Computed values

With AM05, we obtain for Ga3AsSb2 in I-4m2 a computed band gap of 0.00 eV.
With PW91, we obtain for orthorhombic Ag3Sn (biaxially strained by +1.6% in the (010) plane) a density of states within about 0.2 eV of the Fermi level of 0.285 states/eV per atom.
Calculations on Ag3VO4 in C2/c with DFT-LDA yield a computed band gap of 0.82 eV.
Calculations on Pt6TaGeSi in P-6, No. 174 with DFT (r2SCAN) yield a density of states within about 0.2 eV of the Fermi level of 0.300 states/eV per atom.
With DFT (PBE), we obtain for TiWAl2Co2 in P-4m2, No. 115 a net moment of 0.11 μB/atom.
With DFT (PBE), we obtain for TaNb3C4 in Cmmm, No. 65 (biaxially strained by -2% in the (001) plane) a lattice constant a of 6.209 Å, a lattice constant b of 8.787 Å, a lattice constant c of 3.208 Å, a density of 9.632 g/cm³, a mean distance to the nearest neighbour of 2.195 Å and a shortest distance from C to its first shell of neighbours of 2.189 Å.
Experiment gives unstrained HfO2 (P21/c) a highest zone-centre phonon of 773 cm⁻¹ (Raman scattering). With DFT (PBEsol), we obtain for HfO2 in P42/nmc (-2% biaxial strain in the (001) plane) (remark: without LO-TO splitting) a top optical phonon of 717 cm-1.
With DFT (PBEsol), we obtain for HfSi2O6 in C222, No. 21 a computed band gap of 4.95 eV.
With DFT (PBE), we obtain for RbYS2 in R-3m (-1% biaxial strain in the (11-20) plane) an energy relative to the unstrained cell of 1.708 meV/atom and a mean in-plane stress, positive in tension of -0.945 GPa.
Calculations on HfRuN2 in P-6m2, No. 187 with PET-MAD-S 1.6 (machine-learned potential) (remark: without LO-TO splitting) yield a top optical phonon of 650 cm-1.
With DFT (PBEsol), we obtain for Co2ZnC in Fm-3m, No. 225 an energy of formation of 0.86 eV/atom.
Experiment gives CoSb3 (Im-3) a Poisson's ratio of 0.22, a longitudinal speed of sound of 4590 m/s (skutterudite), a transverse speed of sound of 2.8 km/s (skutterudite, 298 K, 95% dense) and a Debye temperature of 319 K (skutterudite, 298 K, from elastic constants, 95% dense). Calculations on cobalt triantimonide in Im-3, No. 204 with DFT (PBEsol) yield a Poisson's ratio (Hill average) of 0.231, a longitudinal speed of sound in a polycrystal of 4.831 km/s, a transverse speed of sound in a polycrystal of 2.857 km/s and an elastic Debye temperature of 332.9 K.
With HSE06@PBE, we obtain for a sheet of SnSiS2Se2 a computed band gap of 0.88 eV.
Calculations on Cs2SnCl6 in Fm-3m (at 1 GPa) with CHGNet 0.3.0 (machine-learned potential) yield a lowest optical phonon at the zone centre (negative if imaginary) of 47.46 cm⁻¹.
Calculations on PdCrO2 in C2/m, No. 12 (biaxially strained by +3% in the (001) plane) with DFT (PBE) yield a volume of 11.9 Å³/atom.
In experiments on unstrained BaPbO3 (Imma), the volume is 15.44 Å³/atom (diffraction). Calculations on orthorhombic barium plumbate (uniaxial [100] strain of -0.5%) with PET-OMat-S+D3(BJ) (machine-learned potential) yield a volume of 16.1 Å³/atom.
With DFT (PBE), we obtain for InGaPAs in P-4m2 (-1.2% biaxial strain in the (110) plane) an energy relative to the unstrained cell of 2.202 meV/atom and a mean in-plane stress, positive in tension of -1.192 GPa.
Calculations on AlB7N8 in Cmm2, No. 35 (uniaxial [001] strain of -1%) with PBE+D3(BJ) yield a longest distance from N to its first shell of neighbours of 1.496 Å and a mean transverse strain of 0.158 %.
With PET-OMat-S (machine-learned potential), we obtain for NaLiMg2Pd2H6 in P-3m1, No. 164 (remark: without LO-TO splitting) a top optical phonon of 1874 cm-1.
With MACE-MPA-0 (machine-learned potential), we obtain for InGa6Sb7 in Imm2 (+1.5% uniaxial strain along [010]) an energy relative to the unstrained cell of 1.355 meV/atom and a uniaxial stress, positive in tension of 0.937 GPa.
Calculations on Ge2Si3 in C2/m, No. 12 (biaxially strained by -1% in the (001) plane) with Tersoff (force field) yield a volume of 20.7 Å³/atom.
Calculations on WTi3O8 in C2/m with SCAN (remark: doubtful: it includes the strain energy of another functional's geometry) yield an energy of formation of -3.01 eV/atom.
With PET-OMat-S (machine-learned potential), we obtain for Zr2CSn MAX phase a volume of 18.2 Å³/atom.
Calculations on La3TiAl2O9 in P4/mmm, No. 123 with DFT (PBEsol) yield a net moment of 0.05 μB/atom.
Calculations on a sheet of WSSe (uniaxially strained by +1.5% along a shortest lattice vector) with DFT (PBE) (remark: doubtful) yield an electron affinity of 3.46 eV.
As measured, Ge (Fd-3m) has a volume of 22.63 Å³/atom (298 K, diffraction). With Tersoff (force field), we obtain for hexagonal-diamond germanium in P63/mmc, No. 194 a volume of 22.6 Å³/atom.
Calculations on TaSbS8 in P422, No. 89 with MS2 (remark: doubtful: it includes the strain energy of another functional's geometry) yield an energy of formation of -0.28 eV/atom.
With DFT (r2SCAN), we obtain for CdZnO2 in P4/mmm a density of states within about 0.2 eV of the Fermi level of 0.059 states/eV per atom.
Calculations on Pb2RuTaO6 in P4/mmm (+1% uniaxial strain along [001]) with DFT (PBEsol) yield a net moment of 0.10 μB/atom.
Calculations on Al2SeS in P-3m1, No. 164 (in the Ga2SeS lattice) with PBE+D3(BJ) yield a mean distance to the nearest neighbour of 2.392 Å and a mean distance from the Al site to its 4 nearest neighbours of 2.434 Å.
With MACE-MPA-0 (machine-learned potential), we obtain for YTi2Ga2Sb in P4mm, No. 99 (under an applied pressure of 2 GPa) a volume of 20.7 Å³/atom.
Calculations on SnSSe in C2/m with PBE+D3(BJ) yield a volume of 24.0 Å³/atom.